First-principles data

r2SCAN gives Gd$_5$NiPb$_3$ intermetallic (P6$_3$/mcm, No. 193) a ΔE$_f$ of -0.62 eV atom⁻¹.
r2SCAN predicts that KNO2 (P21/c) has a volume of 17.6 Å³/atom. In experiments on KNO2 (Cm), the volume is 18.41 Å³/atom (diffraction).